DFT results

formula, space group, case, method, calculated bandgap energy [eV], experimental value
Bi2Te3 (bismuth(III) telluride), -, "2D slab, two stacked monolayers, same orientation, tellurium above deeper-lying tellurium", HSEsol, 0.84, -
InBr, Cmcm, -, r2SCAN, 1.29, "band gap = 2.13 eV (an indirect exciton gap, at 2 K, by wavelength-modulated absorption, on a single crystal)"
CoTe2 (cobalt ditelluride), -, "2D slab, 2L, θ = 180°, Te atop Co", r2SCAN, 0.00, -
monoclinic Sn2Ge2Se2TeS, Pm, 2/2 SL, HSE06@PBE, 0.76, -
CuPt-ordered In2AsSb, R3m, -, HSE06, 0.00, "InAs0.50Sb0.50 (alloy, zinc blende, F-43m): band gap = 0.11 eV (film, 5 K, magneto-infrared transmission)"
orthorhombic Y4AlInN6, Pmmn, 2/2 SL, PBE, 0.95, -
matlockite-type BaFBr, -, -, HSE06@PBE, 6.05, optical gap = 7.6 eV (excitation spectrum threshold)
tetragonal tungstic oxide, P4/nmm, -, r2SCAN, 0.93, WO3 (P21/c): band gap = 2.8 eV (approximate)
trigonal Au2Ni2Pd2InGe, P3m1, 1/1 SL, WC, 0.00, -
Cu2InGaO4, P-3m1, 1 + 1 superlattice, RPBE+D3, 0.35, -
MoTe2 (molybdenum(IV) telluride), -, "2D slab, 180°-twisted bilayer, Te-on-Te stacking", rev-vdW-DF2, 1.11, -
monoclinic InMgSiN3, Cc, -, r2SCAN, 2.52, -
Zn2PBr, -, "sheet, two layers, parallel, Br over Br", HSE06, 0.96, -
ScBiSe2Te, -, "2D slab, bilayer, twist angle 180°, Te above subsurface Se", HSE06, 0.26, -
trigonal LiGaS2 (lithium gallium sulfide), P-3m1, -, GW (G₀W₀@PBE), 2.43, "LiGaS2 (orthorhombic Pna21): band gap = 4.15 eV (single crystal, optical absorption)"
InGaAl2P4, Pm, 3 + 3 superlattice, HSEsol, 1.97, -